DFT results

crystal  symmetry  system  method  remark  bulk modulus B0 [GPa]  expt.
Ga4TeSeS2  P3m1  -  PBE+D3(BJ)  -  32  -
fluorite-type cobalt disilicide  Fm-3m  -  PET-OMat-S (machine-learned potential)  -  178  CoSi2 (Fm-3m): bulk modulus 158 GPa (298 K, 660 A film on Si(100), from fitted C11 and C12, Brillouin scattering)
palladium diselenide (PdSe2)  Pa-3  -  GGA-PBEsol  -  95  -
NiPdGeSi  P4mm  -  SevenNet-0 (machine-learned potential)  -  149  -
Zr2PbBaO6  Amm2  -  MACE-MPA-0+D3(BJ) (machine-learned potential)  -  140  -
SnAgIn2  P4/mmm  -  PET-OMat-S (machine-learned potential)  -  46  -
Li2TaNbO6  P4/m  -  GGA-PBE  -  147  -
Al2GaIn2Sb5  Imm2  -  PET-OMat-S (machine-learned potential)  -  42  -
SnCSi6  P-42m  -  SevenNet-l3i5 (machine-learned potential)  -  92  -
LiPb2ReO6  Fm-3m  -  GGA-PBEsol  -  108  -
Rh  Fm-3m  -  GGA-PBEsol  doubtful  291  bulk modulus 271 GPa (fcc)
fcc copper  -  -  AM05  -  164  bulk modulus 138 GPa (293 K)
zinc-blende gallium(III) nitride  -  -  LDA  -  198  GaN (P63mc): bulk modulus 200 GPa (recommended rounded value)
fcc iridium  Fm-3m  -  GFN1-xTB (tight binding)  -  211  bulk modulus 355 GPa (fcc, 300 K)
SrHgN  P42/mmc  -  PET-MAD-S 1.6 (machine-learned potential)  -  58  -
SrSe2  I4/mcm  on the lattice of SrS2  GGA-PBEsol  -  86  -
rock-salt RbF  Fm-3m  -  r²SCAN  -  31  bulk modulus 26.2 GPa (NaCl structure, 298 K, adiabatic)
CsLuTi2O6  P4/mmm  -  MACE-MPA-0 (machine-learned potential)  -  179  -
open-framework elemental silicon (Si24)  -  -  r²SCAN  -  85  bulk modulus 91 GPa (powder, synchrotron X-ray diffraction in a diamond anvil cell)
AuSn2  Fm-3m  -  PET-OMAD-S (machine-learned potential)  -  65  -
Na4ZnPAs  R3m  -  MACE-MPA-0 (machine-learned potential)  -  28  -
zinc-blende mercuric selenide  F-43m  -  r²SCAN+rVV10  -  53  bulk modulus 50 GPa
SnSiC2  P63mc  -  PET-MAD-S 1.6 (machine-learned potential)  -  175  -
ZnMg3Se4  P-43m  -  GGA-PBEsol  -  51  -
Au2AgLiBr8  P-1  -  SevenNet-0+D3(BJ) (machine-learned potential)  -  18  -
SnSi5  Imm2  -  LDA  -  85  -
pyrochlore Lu2Zr2O7  Fd-3m  -  MACE-MPA-0 (machine-learned potential)  -  166  -
Cu7LiO4  C2/m  -  GGA-PBEsol  -  110  -
TlGdSeTe  R3m  -  MACE-MPA-0 (machine-learned potential)  -  30  -
VAlO3  Pm-3m  -  GGA-PBEsol  -  208  -
rock-salt indium(III) nitride  Fm-3m  -  optB88-vdW  -  155  bulk modulus 170 GPa (rocksalt)
ZnPbS2  R-3m  -  PET-MAD-S 1.6 (machine-learned potential)  -  75  -